DFT results

| Crystal | Symmetry | Case | Functional | Remark | Result | experiment |
|---|---|---|---|---|---|---|
| orthorhombic intermetallic TaW$_{5}$Mo$_{6}$ | #71 | neutral tungsten antisite on the molybdenum site (next to 2 Ta and 6 W), 24-atom cell, chemical potentials of the pure elements | HSE06 | doubtful: it includes the strain energy of another functional's geometry | formation energy E$_{f}$ 0.1 eV | - |
| rhombohedral palladium selenide (Pd$_{3}$Se$_{4}$) | #166 | phosphorus atom occupying a selenium lattice site (site 1 of 2), on 1 of 16 sublattice sites | rVV10 | - | substitution energy E$_{sub}$ 0.7 eV | - |
| tetragonal intermetallic V$_{7}$Pt(100) slab | #139 | 4.2-Å-thick slab | HSE06 | - | density of electronic states g(E) within roughly 0.2 eV on either side of the Fermi level 1.095 states/eV per atom | - |
| hexagonal Zr$_{2}$NiAsP(11$\bar{2}$0) slab | #194 | 5.7-Å-thick slab | PBEsol | - | density of electronic states g(E) within roughly 0.2 eV on either side of the Fermi level 0.679 states/eV per atom | - |
| orthorhombic intermetallic BaPd$_{2}$Al | #59 | - | PBEsol | - | density of electronic states g(E) within roughly 0.2 eV on either side of the Fermi level 0.385 states/eV per atom | - |
| monoclinic intermetallic CoCuAl | #11 | neutral missing cobalt atom, 24-atom cell, chemical potentials of the pure elements | LDA | doubtful: it includes the strain energy of another functional's geometry | formation energy E$_{f}$ 0.9 eV | - |
| monoclinic potassium manganese chloride (KMnCl$_{3}$) | #11 | (010)-oriented surface, 7.8-Å-thick slab | HISS | not the ground state | ionisation energy 7.8 eV | - |
| hexagonal intermetallic CaHg$_{2}$ | #191 | neutral missing mercury atom, in the mercury-rich limit, using a cell of 36 atoms | PBEsol | - | formation energy E$_{f}$ 1.3 eV | - |
| Ti4Zr2C5 | C2/m | Na substituting for Zr, 1 in 6 | HSE06 | doubtful: it includes the strain energy of another functional's geometry | substitution energy E$_{sub}$ 4.1 eV | - |
| inverse Heusler Fe$_{2}$CoGe | - | aluminum atom occupying a cobalt lattice site, on 1 of 8 sublattice sites | PET-OMat-S (machine-learned potential) | - | substitution energy E$_{sub}$ 0.7 eV | - |
| zircon-type HfSiO$_{4}$ | - | ruthenium atom occupying a hafnium lattice site, on 1 of 8 sublattice sites | r2SCAN | - | substitution energy E$_{sub}$ 11.0 eV | - |
| hexagonal scandium platinum copper germanide (Sc$_{3}$Pt$_{3}$CuGe$_{2}$) | #189 | - | PBEsol | - | mean atomic volume 16 Å^3/atom | - |
| orthorhombic CuSbSe | #62 | - | r2SCAN | - | formation energy from the elements -0.2 eV per atom | - |
| monoclinic intermetallic Sr$_{2}$InSn(100) slab | #11 | 12.5-Å-thick slab | HSE06 | - | density of electronic states g(E) within roughly 0.2 eV on either side of the Fermi level 0.505 states/eV per atom | - |
| alpha-CuGaO$_{2}$ | - | molybdenum atom occupying a gallium lattice site, 25% Mo-doped | TASK | - | calculated widest band gap in the vicinity of the Fermi level 1.222 eV; calculated gap between the highest occupied and lowest unoccupied levels 1.222 eV | undoped CuGaO2 (R-3m): band gap 2.55 eV (powder, optical absorption) |
| Cd5SSeTe3 | R3m, #160 | (11-20) slab, film 8.9 angstroms in thickness | Stillinger-Weber (force field) | - | γ$_{surf}$ 0.6 J/m² | - |
| tetragonal strontium tin sulfide (Sr$_{4}$SnS$_{5}$) | #87 | - | PBEsol | - | median photon energy hν for optical transitions 4.492 eV | - |
| rhombohedral scandium indium sulfide (Sc$_{2}$InS) | #160 | - | r2SCAN | - | lattice parameter along the a axis 3.551 Å; cell parameter along the c axis 23.06 Å; crystal density 4.683 g/cm^3; average nearest-neighbor distance 2.678 Å; min. internuclear distance 2.521 Å | - |
| CsUAuSe3 | Cmcm | (110) surface, 12.0 Å film | r2SCAN | - | E$_{vac}$ − E$_{CBM}$ 4.1 eV | - |
| ScAgSe2 | R3m | S substituting for Se (6-fold site), 1 in 14 | PET-MAD-S 1.6 (machine-learned potential) | - | substitution energy E$_{sub}$ -0.3 eV | - |
| ScCo4Sn2Ge4 | I-42m | (001) surface, 4.1 Å film | PET-OMat-S (machine-learned potential) | - | γ$_{surf}$ 1.3 J/m² | - |
| orthorhombic intermetallic La$_{2}$Pd$_{2}$Cu | #71 | neutral missing copper atom, 40-atom cell, chemical potentials of the pure elements | r2SCAN | - | formation energy E$_{f}$ 0.9 eV | - |
| LaGaSbBi | P21 | Ge substituting for Bi, 1 in 8 | PBEsol | - | lattice parameter along the a axis 4.348 Å; lattice parameter b 4.403 Å; cell parameter along the c axis 11.69 Å; mean dopant-site bond length (CN = 8) 3.181 Å; change in average atomic volume -1.498 % | - |
| tetragonal calcium tin nitride (Ca$_{4}$Sn$_{2}$N) | #141 | - | PBEsol | doubtful: the cell is unstable against strain in DFT | elastic stiffness constant C$_{11}$ 97.73 GPa; elastic stiffness constant C$_{12}$ 25.25 GPa; elastic stiffness constant C$_{13}$ 31.75 GPa; elastic stiffness constant C$_{33}$ 75.73 GPa; elastic stiffness constant C$_{44}$ -21.74 GPa | - |
| rhombohedral intermetallic CoNi$_{2}$Al$_{2}$(0001) slab | #166 | 9.7-Å-thick slab | HSE06 | - | density of electronic states g(E) within roughly 0.2 eV on either side of the Fermi level 0.250 states/eV per atom; electron spin polarization in an energy window around E$_{F}$ 4.61 %; maximum site-projected spin moment 1.721 μB | - |
| SrAcO2I | I4mm | - | MS-B86bl | doubtful: it includes the strain energy of another functional's geometry | formation energy from the elements -2.7 eV per atom | - |
| monoclinic potassium gold sulfide (KAuS$_{3}$) | #15 | (001)-oriented surface, 6.9-Å-thick slab | PBEsol | - | calculated smallest direct gap 1.985 eV | - |
| hexagonal titanium niobium tungsten nitride (TiNbWN$_{3}$) | #174 | - | r2SCAN | - | lattice parameter along the a axis 5.000 Å; cell parameter along the c axis 2.816 Å | - |
| rock-salt HfC | #225 | chromium atom occupying a hafnium lattice site, on 1 of 16 sublattice sites | mBEEF | doubtful | net spin magnetic moment per cell 2.608 μB | - |
| tetragonal intermetallic HfPd$_{4}$Zn$_{5}$(110) slab | #123 | 8.7-Å-thick slab | r2SCAN | - | γ$_{surf}$ 1.4 J/m² | - |
| trigonal zirconium niobium tungsten nitride (ZrNb$_{2}$WN$_{4}$) | #156 | - | optPBE-vdW | doubtful: it includes the strain energy of another functional's geometry | formation energy from the elements -1.1 eV per atom | - |
| orthorhombic intermetallic RuIr$_{5}$(100) slab | #65 | 7.6-Å-thick slab | LDA | doubtful: it includes the strain energy of another functional's geometry | γ$_{surf}$ 4.0 J/m² | - |